## CuCrO2 (C2/m), -0.5% biaxial strain in the (001) plane
PW91 results
maximum atom-resolved spin moment: 2.675 Bohr magnetons
measured: unstrained CuCrO2 (R-3m): ordered moment = 2.8 μB (single crystal, for Cr, 5 K, neutron diffraction)

## Bi2Te3, sheet, +1.5% biaxial strain in its plane
r2SCAN meta-GGA results
strain energy: 3.433 meV atom⁻¹
mean in-plane stress (σ$_{xx}$ + σ$_{yy}$)/2 (negative in compression): 1.059 N/m

## tetragonal Sr$_2$TiSnO$_6$ (P4mm), +2.25% (001) biaxial strain, out-of-plane dimension fixed
DFT-LDA results
calculated min. direct gap: 3.122 eV

## rhombohedral Li$_8$ZrO$_6$ (R$\bar{3}$), pressure: 9 GPa
PBE0@PBE results
calculated band gap E$_g$: 7.88 eV

## InGaSeTe (R3m)
MACE-MPA-0+D3(BJ) (machine-learned potential) results
shear modulus (VRH average): 15.65 GPa
E$_{VRH}$: 39.97 GPa
elastic tensor component C$_{11}$: 68.70 GPa
elastic tensor component C$_{12}$: 23.41 GPa
elastic tensor component C$_{13}$: 13.36 GPa
elastic tensor component C$_{33}$: 41.79 GPa

## BaSrSnTiO6 (Pmm2)
SevenNet-l3i5 (machine-learned potential) results
lowest zone-centre optic mode frequency (negative when imaginary): 72.24 cm-1

## trigonal ordered Sc$_{0.25}$In$_{0.25}$Al$_{0.5}$N (P3m1), ε$_{biax}$ = -3% in the (10$\bar{1}$0) plane
r2SCAN meta-GGA results
lowest zone-centre optic mode frequency (negative when imaginary): 73.06 cm-1
mean high-frequency relative permittivity: 5.385
direction-averaged n(0): 2.321

## rhombohedral ordered CdS$_{0.8}$Se$_{0.2}$ (R3m)
DFT (PBEsol) results
hole conductivity effective mass (directional harmonic mean): 0.303 m_0

## wurtzite GaAs (P63mc), +0.75% biaxial strain in the (0001) plane
PET-OMAD-S (machine-learned potential) results
V/N: 23.0 Å3/atom
measured: unstrained GaAs (F-43m): volume = 22.59 Å³/atom (diffraction)

## NiAs-type CrSb, FM state
DFT (PBE) results
V/N: 20.4 Å3/atom
measured: CrSb (P63/mmc): volume = 19.88 Å³/atom (diffraction)

## trigonal Sn$_4$C$_9$Si$_3$ (P3m1), pressure: 2 GPa
rVV10 results
volume change: -2.637 %

## tetragonal Sr$_2$NbSnO$_6$ (P4/mmm)
DFT (PBE) results
ΔE$_f$: -2.44 eV atom⁻¹

## tetragonal HfTa$_2$Nb$_2$N$_5$ (I4mm)
MACE-MPA-0 (machine-learned potential) results
elastic tensor component C$_{44}$: 77.79 GPa
Poisson's ratio (Voigt–Reuss–Hill average): 0.351
polycrystalline longitudinal sound velocity: 6.381 km/s
polycrystalline transverse sound velocity: 3.058 km/s
Debye temperature from elastic wave velocities: 458.1 K

## tetragonal IrCoSi$_4$ (P4/mmm)
PET-OMat-S (machine-learned potential) results
ΔE$_f$: -0.46 eV atom⁻¹

## 3C-AlN, ε$_{biax}$ = +2.25% in the (111) plane
GW (G0W0 from PBEsol) results
calculated band gap E$_g$: 4.52 eV
measured: unstrained AlN (zinc blende, F-43m): band gap = 5.34 eV (indirect)

## BaLaGaO4 (I4mm)
DFT (PBEsol) results
remark: doubtful: it includes the strain energy of another functional's geometry
ΔE$_f$: -2.73 eV atom⁻¹

## tetragonal SnCu (P4/nmm)
PET-OMat-S (machine-learned potential) results
lowest zone-centre optic mode frequency (negative when imaginary): 35.93 cm-1

## C11b MoGe$_2$, ε$_{biax}$ = -0.5% in the (001) plane
DFT (PBEsol) results
lattice parameter a: 3.280 angstrom
lattice constant c: 8.211 angstrom
density: 9.068 g cm⁻³
average nearest-neighbor distance ⟨d$_{NN}$⟩: 2.667 angstrom
shortest Ge nearest-neighbour distance: 2.663 angstrom
distance from Ge to its farthest first-shell neighbor: 2.774 angstrom
measured: unstrained MoGe2 (β, I4/mmm): a = 3.313, c = 8.195 Å (X-ray diffraction); unstrained MoGe2 (β, MoSi2 type, I4/mmm): density = 8.91 g/cm³ (calculated from X-ray cell)

## trigonal LiBSe$_2$ (P3m1), ε$_{biax}$ = +1.5% in the (0001) plane
DFT-LDA results
lowest zone-centre optic mode frequency (negative when imaginary): 47.08 cm-1

## monoclinic TiSi$_3$O$_8$ (C2)
PBE+rVV10L+U results
hole conductivity effective mass (directional harmonic mean): 2.872 m_0

## monoclinic MnNiCl$_2$I$_2$ (Cm), uniaxially strained by +0.8% along [001]
DFT-LDA results
V/N: 23.0 Å3/atom

## InGa3Se3S (P3m1)
PET-OMat-S+D3(BJ) (machine-learned potential) results
bulk elastic modulus: 33 GPa

## TiO2 (P3121), +1.2% biaxial strain in the (0001) plane
GFN1-xTB (tight binding) results
strain energy: 0.901 meV atom⁻¹
average in-plane stress (tensile positive): 0.711 GPa

## SnSc$_2$Te$_4$, freestanding sheet
DFT (PBEsol) results
VBM depth below vacuum: 5.04 eV

## InLiO (P4/mmm), +1.5% biaxial strain in the (110) plane
WC results
electronic density of states near the Fermi level (within about 0.2 eV): 0.157 states/eV per atom

## hexagonal SnMoSe$_4$ (P$\bar{6}$m2)
optB88-vdW results
elastic tensor component C$_{33}$: 40.68 GPa
elastic tensor component C$_{44}$: 3.67 GPa
Poisson's ratio (Voigt–Reuss–Hill average): 0.340

## Ti6C5 (C2/m)
PET-OMAD-S (machine-learned potential) results
remark: without LO-TO splitting
highest Γ-point phonon frequency: 726 cm-1

## CrO3 (Ama2), -1.5% uniaxial strain along [001]
PBE+D3(BJ) results
lattice parameter a: 5.752 angstrom
b lattice parameter: 8.542 angstrom
lattice constant c: 4.711 angstrom
density: 2.870 g cm⁻³
average nearest-neighbor distance ⟨d$_{NN}$⟩: 1.626 angstrom
shortest O nearest-neighbour distance: 1.580 angstrom
measured: CrO3 (Ama2): a = 5.743, b = 8.557, c = 4.789 Å (diffraction, on the paper's own axes); unstrained CrO3 (Ama2): density = 2.74 g/cm³

## tetragonal CsHg$_4$As$_3$ (P4/mmm), fixed CsCd$_4$As$_3$ cell
DFT (PBE) results
electronic density of states near the Fermi level (within about 0.2 eV): 0.219 states/eV per atom

## Ir3Co7 (P3m1), at 10 GPa
DFT (PBEsol) results
remark: doubtful: the cell isn't fully relaxed
V/N: 11.4 Å3/atom

## cubic Li$_3$Bi (Fm$\bar{3}$m), uniaxially strained by -0.75% along [111]
r2SCAN meta-GGA results
conduction-band effective mass: 0.33 m_0

## hexagonal ThIrIn (P$\bar{6}$2m)
DFT (PBEsol) results
V/N: 22.1 Å3/atom